Cd1 Cs2 Se8 Sn3 (P2₁2₁2₁); r²SCAN; a: 8.052 Å; cell parameter along the b axis: 13.149 Å; cell length c: 18.746 Å [lab value: a = 7.934, b = 12.734, c = 18.539 Å (293 K, diffraction, on the paper's own axes)]
1T-FeI₂; BLYP (remark: it relaxed far from the starting structure); local spin moment on Fe: 3.46 μB [lab value: ordered moment 3.7 μB (for Fe)]
monoclinic KLuW₂O₈; optB86b-vdW; longitudinal acoustic velocity (v_L): 4.55 km/s; transverse sound speed c_T: 2.31 km/s; T_Debye: 322 K [lab value: Debye temperature 303 K (calorimetric, T^3 term of the low-temperature heat capacity)]
As1 Br1 Hg3 S4 (P6₃mc), single point on the r2SCAN geometry; r²SCANh; computed min. direct gap: 2.58 eV
C1 Cr2 Ga1 (P6₃/mmc); r²SCAN+rVV10; cell volume per atom: 11.7 Å^3/atom
F2 Pb1 (Fm-3m); r²SCANh; TO phonon wavenumber at the Brillouin zone centre: 103 cm-1 [lab value: zone-centre TO phonon 102 cm⁻¹ (fluorite, infrared-active F1u mode)]
danburite (CaSi₂B₂O₈); HSEsol; total (electronic + ionic) dielectric constant: 6.9 [lab value: static permittivity 6.74 (by parallel-plate capacitance, on a single crystal)]
kagome Fe3Sn2 (R-3m); rVV10; local spin moment on Fe: 2.13 μB [lab value: ordered moment 2.1 μB (single crystal, for Fe, 5 K, saturation magnetization per Fe)]